Calculated properties

BaCaPb (No. 62) was studied in DFT (PBEsol), where its atomic volume equals 37.5 Å³ per atom. Within DFT (PBEsol), MgZrCo2Ni2 (No. 115) (2 + 2 superlattice) is found to have an atomic volume of 12.8 Å³ per atom. Within DFT (PBEsol), Ga4Se4TeS (No. 44) (1 + 1 superlattice) is found to have an atomic volume of 27.9 Å³ per atom. Cu2AlGaO4 (No. 13) (2 + 2 superlattice) was studied in hybrid DFT (HSE06), where its atomic volume equals 10.5 Å³ per atom. In the lab, SrGeO3 (C2/c) shows a volume of 15.91 Å³/atom (293 K, diffraction). cubic perovskite SrGeO3 was studied in DFT (PBEsol), where its atomic volume equals 11.0 Å³ per atom. Within DFT (r2SCAN), CaYSeS (No. 99) (2 + 2 superlattice) is found to have an atomic volume of 23.2 Å³ per atom. Ba2Ag4Zn2SiGe (No. 31) (2 + 2 superlattice) was studied in HSEsol, where its atomic volume equals 22.4 Å³ per atom. VMoB3 (No. 12) (2 + 2 superlattice) was studied in hybrid DFT (HSE06), where its atomic volume equals 8.7 Å³ per atom. BaSrAg4Al2 (No. 12) (2 + 2 superlattice) was studied in PET-OMat-S (machine-learned potential), where its atomic volume equals 25.5 Å³ per atom. Within SevenNet-0 (machine-learned potential), Ti4SnSb (No. 164) (2 + 2 superlattice) is found to have an atomic volume of 18.5 Å³ per atom. Within DFT (r2SCAN), PtCoO2 delafossite is found to have an atomic volume of 10.3 Å³ per atom. Within DFT (r2SCAN), RhSbS (No. 198) is found to have an atomic volume of 18.6 Å³ per atom. Within PET-OMAD-S (machine-learned potential), Y4Zn2MgAl (No. 123) (1 + 1 superlattice) is found to have an atomic volume of 23.2 Å³ per atom. Within MACE-MPA-0 (machine-learned potential), CaPd2SnSi (No. 107) is found to have an atomic volume of 20.2 Å³ per atom. Within DFT (PBEsol), NbVMo2B4 (Amm2) is found to have an atomic volume of 10.1 Å³ per atom. Experimentally, BP (F-43m) has a volume of 11.77 Å³/atom (diffraction). Within hybrid DFT (HSE06), zincblende BP (No. 216) is found to have an atomic volume of 11.5 Å³ per atom.